Simulation summary

formula & symmetry & system & functional & remark & result & experiment \\
\hline
tetragonal PbSnO₂Te & I4mm, tetragonal & - & DFT-PBEsol & - & formation energy -0.91 eV atom⁻¹ & - \\
InGaTe2 & P63mc & - & PBE+D3(BJ) & doubtful: the gap is so narrow that the bands may be crossed or inverted & computed direct band gap 0.192 eV & - \\
Ca2F3Cl & R3m & - & PET-MAD-S 1.6 (machine-learned potential) & - & mean atomic volume 16.8 Å3/atom & - \\
monoclinic GaAl₄BN₆ & Cm, monoclinic & under 3 GPa pressure & DFT-PBE & - & average electron effective mass 0.36 m0 & - \\
orthorhombic lead(II) zirconate & Amm2, orthorhombic & - & PW91 & - & computed electronic band gap 2.68 eV & - \\
Ca4ZnO5 & I4/mmm & +3% uniaxial strain along [001] & rigid-ion Morse (force field) & - & mean atomic volume 13.2 Å3/atom & - \\
rhombohedral Al₇As₄Sb₃ & R3m, rhombohedral & - & rev-vdW-DF2 & - & average electron effective mass 0.09 m0 & - \\
HgZnSe2 & P3m1 & - & PBE+D3 & - & mean atomic volume 25.7 Å3/atom & - \\
GaSe & - & sheet & PET-MAD-S 1.6 (machine-learned potential) & without LO-TO splitting & top zone-centre optical mode 299 1/cm & - \\
Pd2NiF6 & Cmce & - & PBE+U & - & length of lattice vector a 16.44 angstrom; unit cell dimension b 6.518 angstrom; length of lattice vector c 4.754 angstrom & - \\
tetragonal SiGe & I4̄m2, tetragonal & - & PET-MAD-S 1.6 (machine-learned potential) & - & stiffness matrix element C44 58.80 GPa; Poisson's ratio (Voigt–Reuss–Hill average) 0.243; Vickers hardness H_V from an empirical formula 7.174 GPa; isotropic aggregate V_P 5.991 km s⁻¹; transverse elastic wave velocity in the polycrystal 3.489 km s⁻¹; θ_D^el 414.9 K & - \\
YLuF6 & P2/m & - & DFT-PBEsol & - & θ_D^el 385.9 K & - \\
1T-HfSe2 & P-3m1 & +1% biaxial strain in the (0001) plane & vdW-DF2 & - & mean atomic volume 28.4 Å3/atom & - \\
MgZnO2 & P3m1 & - & DFT (LDA) & - & Hill shear modulus 41.26 GPa; VRH Young's modulus 112.9 GPa; stiffness matrix element C11 211.2 GPa; stiffness matrix element C12 128.7 GPa; stiffness matrix element C13 115.1 GPa & - \\
tetragonal hafnium germanate & P4̄m2, tetragonal & - & revPBE & doubtful & reciprocal of the direction-averaged inverse hole effective mass 1.722 m0 & - \\
BaSrPbSnO6 & P3m1 & - & MACE-MPA-0 (machine-learned potential) & - & stiffness matrix element C11 43.14 GPa; stiffness matrix element C12 4.71 GPa; stiffness matrix element C13 -23.91 GPa; stiffness matrix element C33 175.5 GPa; stiffness matrix element C44 -26.38 GPa & - \\
anatase-type SnO2 & I41/amd & - & rigid-ion Morse (force field) & - & mean atomic volume 13.2 Å3/atom & SnO2 (P42/mnm): volume = 11.91 Å³/atom (diffraction) \\
trigonal HfSnSe₄ & P3̄m1, trigonal & +1.6% (0001) biaxial strain & MACE-MPA-0+D3(BJ) (machine-learned potential) & - & mean atomic volume 26.0 Å3/atom & - \\
hexagonal Ta₃Nb₂VN₆ & P6̄, hexagonal & under uniaxial strain of +1% in the [0001] direction & DFT-PBE & - & length of lattice vector a 5.184 angstrom; length of lattice vector c 5.817 angstrom; ρ 10.59 g/cm^3; average nearest-neighbor distance ⟨d_NN⟩ 2.076 angstrom; shortest N–neighbor distance in the first coordination shell 2.034 angstrom; distance from N to its farthest first-shell neighbor 2.181 angstrom & - \\
trigonal Ge₂As₂Te₅ & P3̄m1, trigonal & P3̄m1 configuration, 0% heteroatomic pairs & DFT (LDA) & doubtful: it includes the strain energy of another functional's geometry & energy difference ΔE with respect to the P3̄m1 arrangement having 29% dissimilar-atom pairs 26.88 meV/atom & - \\
monoclinic PtCuAl₂ & P2/m, monoclinic & +1.5% (001) biaxial strain & DFT-PBEsol & - & length of lattice vector a 4.484 angstrom; unit cell dimension b 2.874 angstrom; length of lattice vector c 4.769 angstrom; ρ 9.108 g/cm^3; average nearest-neighbor distance ⟨d_NN⟩ 2.591 angstrom; shortest Pt–neighbor distance in the first coordination shell 2.591 angstrom & - \\
Pb2ZrTiO6 & P4/mmm & - & DFT-PBEsol & - & formation energy -2.41 eV atom⁻¹ & - \\
rhombohedral NbWC₂ & R3̄m, rhombohedral & - & WC & - & N(E) within ~0.2 eV of E_F 0.413 states/eV per atom; average electron speed at the Fermi level 7.032 10⁵ m/s & - \\
CdHg2Zn5Te8 & Pm & - & DFT-PBE & - & average electron effective mass 0.07 m0 & - \\
monoclinic Si₅GeP₈ & Pm, monoclinic & under biaxial strain of +3% in the (010) plane, other dimensions fixed & DFT (r2SCAN) & - & N(E) within ~0.4 eV of E_F 0.134 states/eV per atom & - \\
Cs2LiSbCl6 & P4/mmm & P4/mmm order with 33% unlike pairs & PBE+D3 & - & energy relative to the ordered Fm3̄m structure 75.93 meV/atom & - \\
L12-ordered Au₃Ag & - & - & PET-OMat-S (machine-learned potential) & - & compression modulus 122 GPa & - \\
cubic FeCoAgPb & F4̄3m, cubic & under 12 GPa pressure & DFT (r2SCAN) & doubtful & N(E) within ~0.2 eV of E_F 0.595 states/eV per atom; spin polarization P close to the Fermi level -52.04 % & - \\
HfSnS₄ & - & 2D sheet & MACE-MPA-0 (machine-learned potential) & - & lowest Γ-point phonon frequency excluding acoustic modes (imaginary reported as negative) 55.65 1/cm & - \\
tetragonal KFe₂As₂ & I4/mmm, tetragonal & - & DFT-PBEsol & - & net spin moment 0.30 μ_B/atom & - \\
trigonal Cd₅HgS₆ & P3m1, trigonal & - & PET-OMat-S (machine-learned potential) & - & lowest Γ-point phonon frequency excluding acoustic modes (imaginary reported as negative) 22.49 1/cm & - \\
clinopyroxene magnesium metagermanate & C2/c, monoclinic & under uniaxial strain of +2.4% in the [001] direction & PET-MAD-S 1.6 (machine-learned potential) & - & mean atomic volume 11.0 Å3/atom & unstrained MgGeO3 (C2/c): volume = 10.88 Å³/atom (293 K, diffraction) \\